Calculated properties

## Hf3 Ni4 Sc1 (Pm, no. 6)
r²SCAN results
shortest Ni–Ni distance: 2.56 Å
dNN(Hf–Ni): 2.60 Å
dNN(Sc–Ni): 2.64 Å

## In3 Mg12 Zn1 (P4/mmm, no. 123)
r²SCAN results
unscreened free-carrier plasma energy ħω_p: 7.17 eV
minimum principal-axis bare plasma energy ħω_p,min: 6.67 eV
lowest plasmon frequency: 11.38 eV
plasmonic quality factor −ε1/ε2 at 633 nm: 2.1
solar absorptance αs (opaque): 15 %
visible light transmittance of a 10 nm film: 20 %

## AISe (AgInSe2) (Pna21, no. 33)
r²SCAN+rVV10 results
ratio of bulk modulus to shear modulus: 4.28
longitudinal sound velocity vL: 3.49 km/s
transverse sound velocity: 1.47 km/s
average speed of sound: 1.66 km/s
ΘD: 164 K
κph,min: 0.39 W/m-K
measured: AgInSe2 (I-42d): mean speed of sound 1.707 km/s (polycrystal); AgInSe2 (chalcopyrite, I-42d): Debye temperature 138 K (single crystal); AgInSe2 (tetragonal chalcopyrite, I-42d): longitudinal speed of sound 3.296 km/s (ceramic, ultrasonic resonance interference), transverse speed of sound 1.515 km/s (ceramic, ultrasonic resonance interference)

## C11H10O2 (P21, no. 4)
r²SCAN+rVV10 results
E_above_hull: 188 meV per atom
cohesive energy: 5.12 eV atom⁻¹
calculated density: 1.43 g/cm3